CsRbNaAlH6 in No. 216 (ε_biax = +1% in the (001) plane, all other strains zero) was studied in HLE16, where its mean clamped-ion dielectric constant equals 2.872, its zero-frequency electronic refractive index (directional average) equals 1.695 and its double refraction (n_e − n_o) equals -0.002.
Within EV93, CsRbH2S2 in No. 6 is found to have a mean clamped-ion dielectric constant of 2.594 and a zero-frequency electronic refractive index (directional average) of 1.611.
ferroelectric orthorhombic ZrO2 was studied in r²SCAN+D3(BJ)-ATM, where its mean clamped-ion dielectric constant equals 5.038 and its zero-frequency electronic refractive index (directional average) equals 2.245. Measurements on ZrO2 (phase not stated) find an electronic permittivity of 4.8 (refractive index squared) and a refractive index of 2.13.
Within AM05, BaTaNO2 in No. 99 is found to have a mean clamped-ion dielectric constant of 5.956 and a zero-frequency electronic refractive index (directional average) of 2.441.
Within r²SCAN+D3(BJ), CdZn3Te4 in No. 115 (under biaxial strain of +0.8% in the (001) plane) is found to have a mean clamped-ion dielectric constant of 7.807 and a zero-frequency electronic refractive index (directional average) of 2.794.
Within r2SCAN, CsGaF4 in No. 123 is found to have a mean clamped-ion dielectric constant of 2.266, a zero-frequency electronic refractive index (directional average) of 1.505 and a double refraction (n_e − n_o) of -0.014.
Within PBEsol, rhombohedral In2O3 (under biaxial strain of +0.75% in the (11-20) plane) (remark: doubtful) is found to have a mean clamped-ion dielectric constant of 5.193 and a zero-frequency electronic refractive index (directional average) of 2.279. Experiment gives unstrained In2O3 (Ia-3) an electronic permittivity of 4.5 and a refractive index of 2.093 (at 589.3 nm, minimum-deviation prism).
Zn6HfO8 in Fm-3m was studied in PBEsol (remark: doubtful), where its mean clamped-ion dielectric constant equals 5.082 and its zero-frequency electronic refractive index (directional average) equals 2.254.
Within PBEsol, SnSi5C6 in Pmm2 (remark: doubtful) is found to have a mean clamped-ion dielectric constant of 7.620 and a zero-frequency electronic refractive index (directional average) of 2.760.
MgAl2Se4 spinel was studied in PBEsol, where its mean clamped-ion dielectric constant equals 6.954, its zero-frequency electronic refractive index (directional average) equals 2.637 and its double refraction (n_e − n_o) equals 0.000.
Within r2SCAN, Mg2TaN3 in No. 36 is found to have a mean clamped-ion dielectric constant of 4.888 and a zero-frequency electronic refractive index (directional average) of 2.211.
CdSn2ZnO4 in No. 6 was studied in PBEsol (remark: doubtful), where its mean clamped-ion dielectric constant equals 10.46 and its zero-frequency electronic refractive index (directional average) equals 3.234.
Ca4PAsI2 in No. 10 was studied in N12, where its mean clamped-ion dielectric constant equals 6.394 and its zero-frequency electronic refractive index (directional average) equals 2.529.
Within r2SCAN, Cs2AgCl7 in No. 139 (uniaxially strained by +0.8% along [001]) (remark: doubtful) is found to have a mean clamped-ion dielectric constant of 4.709 and a zero-frequency electronic refractive index (directional average) of 2.170.
Mg3Te2S in No. 9 was studied in r²SCAN+D3(BJ)-ATM, where its mean clamped-ion dielectric constant equals 4.699 and its zero-frequency electronic refractive index (directional average) equals 2.168.
orthorhombic perovskite KNbO3 (under biaxial strain of -1.2% in the (001) plane) was studied in LDA, where its mean clamped-ion dielectric constant equals 5.348 and its zero-frequency electronic refractive index (directional average) equals 2.313. As measured, unstrained KNbO3 (Amm2) has an electronic permittivity of 4.5 (single crystal, at 1060 nm, square of refractive index at 1.06 um) and a refractive index of 2.33 (at 633 nm).